Simulation summary

- Ga3Al7Se15 (space group Cm): r2SCAN bulk elastic modulus 11 GPa
- AgBiTi2O6 (space group R3): r2SCAN bulk elastic modulus 127 GPa
- pyrite-type tin(IV) oxide (space group Pa3̄, #205): r2SCAN bulk elastic modulus 229 GPa [observed: bulk modulus 252 GPa (powder, multi-anvil X-ray diffraction)]
- Ba2IrO3 (space group Immm): r2SCAN bulk elastic modulus 109 GPa
- tetragonal Ti₂N₂F (space group I4/mmm, #139): r2SCAN bulk elastic modulus 223 GPa
- rhombohedral Mo₃VTi₄C₈ (space group R3̄m, #166): PBEsol bulk elastic modulus 313 GPa
- cubic Zr₂AlS₄ (space group Fd3̄m, #227): r2SCAN bulk elastic modulus 106 GPa
- monoclinic ordered Hg₀.₅Cd₀.₅O (space group C2/m, #12): r2SCAN+rVV10 bulk elastic modulus 69 GPa
- monoclinic TaSn₂Pb₄SbO₁₃ (space group P2₁, #4): r2SCAN bulk elastic modulus 132 GPa
- TbBiV2W2O12 (space group P21): r2SCAN+U bulk elastic modulus 161 GPa
- monoclinic IrRh₂Ni₂ (space group C2/m, #12): LDA bulk elastic modulus 312 GPa
- triclinic SrBa₅Te₂O₁₂ (space group P1̄, #2): r2SCAN+rVV10 bulk elastic modulus 107 GPa
- SrPd2Au4 (space group I4/mmm): r2SCAN bulk elastic modulus 116 GPa
- triclinic sodium orthostannate (space group P1̄, #2): r2SCAN bulk elastic modulus 54 GPa
- cubic Sn₂Ag₃Ge₃P₆ (space group I4̄3m, #217): r2SCAN+rVV10 bulk elastic modulus 74 GPa
- rhombohedral InMg₂B₂ (space group R3̄m, #166): r2SCAN bulk elastic modulus 90 GPa
- tetragonal zirconium oxide: r2SCAN bulk elastic modulus 188 GPa [observed: ZrO2 (phase not stated): bulk modulus 212 GPa]
- ZnBe3Se4 (space group Pmn21): r2SCAN+rVV10 bulk elastic modulus 77 GPa
- Nb3Tc4Ga2 (space group I4/mmm): PBEsol bulk elastic modulus 231 GPa
- orthorhombic bismuth iron oxide (space group Pna2₁, #33): r2SCAN+U bulk elastic modulus 75 GPa [observed: BiFeO3 (R3c): bulk modulus 100 GPa (powder, synchrotron XRD in a diamond anvil cell at room temperature)]
- 6R-calcium disilicide: r2SCAN+rVV10 bulk elastic modulus 68 GPa
- Ta2BN (space group Cmcm): r2SCAN bulk elastic modulus 327 GPa
- Ti4Nb3C2N5 (space group R-3m): r2SCAN bulk elastic modulus 301 GPa
- triclinic Ga₃ZnNa₂F₁₂ (space group P1̄, #2): r2SCAN bulk elastic modulus 63 GPa
- orthorhombic PtPbSe₃ (space group Pnma, #62): r2SCAN+rVV10 bulk elastic modulus 44 GPa
- rhombohedral Ta₃FeCu₃O₁₂ (space group R3̄, #148): r2SCAN+U bulk elastic modulus 226 GPa
- orthorhombic AlGe (space group Pbca, #61): r2SCAN bulk elastic modulus 67 GPa
- tetragonal Be₇SiN₆ (space group P4̄m2, #115): r2SCAN bulk elastic modulus 217 GPa
- monoclinic TiMgCu₂O₄ (space group P2/m, #10): r2SCAN+U bulk elastic modulus 148 GPa
- tetragonal Ta₄HfC₄ (space group I4/m, #87): r2SCAN bulk elastic modulus 262 GPa
- rhombohedral tribarium phosphate (space group R3̄m, #166): r2SCAN bulk elastic modulus 80 GPa
- K2AgAu2 (space group Immm): PBEsol bulk elastic modulus 37 GPa